First-principles data

Na2PtO3 (Fddd, #70) (-3% biaxial strain in (001), no Poisson relaxation) was studied in DFT (PBE), where its reciprocal of the direction-averaged inverse hole effective mass equals 1.961 mₑ, its elastic strain energy equals 17.13 meV per atom and its average in-plane stress (σxx + σyy)/2 (tensile > 0) equals -8.062 GPa. W2TaReS8 (P-6m2) was studied in r²SCAN+D3(BJ), where its density of states within about 0.4 eV of the Fermi energy equals 0.320 states/eV per atom, its spin polarization P close to the Fermi level equals 23.64 % and its maximum site-projected spin moment equals 0.489 Bohr magnetons. Within DFT (PBE), MgZnO2 (R-3m, #166) ([0001] axis strained uniaxially by +2.4%) is found to have a reciprocal of the direction-averaged inverse hole effective mass of 1.078 mₑ, an elastic strain energy of 4.475 meV per atom and a uniaxial stress (tension positive) of 6.348 GPa. Ba2LaCu2TlO7 (Pmm2, #25) ([001] axis strained uniaxially by +0.5%) was studied in MACE-MPA-0 (machine-learned potential), where its elastic strain energy equals 0.140 meV per atom and its uniaxial stress (tension positive) equals 0.594 GPa. Within r²SCAN+D3(BJ), orthorhombic antimony triselenide (Pnma, #62) is found to have a volume of 27.6 A^3/atom. When it is measured, the volume is 26.92 Å³/atom (diffraction). Within PW91, AgBiPCl (Pmn21, #31) is found to have a B0 of 35 GPa. Ta3VO10 (Pm, #6) (at 2.5 GPa) was studied in DFT (PBEsol), where its unit-cell edge length a equals 3.863 Å, its unit-cell edge length b equals 3.774 Å, its cell length c equals 12.66 Å, its ρ equals 6.779 g cm⁻³, its average distance from each atom to its closest neighbor equals 1.856 Å and its shortest V nearest-neighbour distance equals 1.606 Å. Within LAK, palladium sulfide (PdS) (P63/mmc, #194) is found to have a volume of 17.3 A^3/atom. In experiments on PdS (P42/m), the volume is 17.07 Å³/atom (diffraction).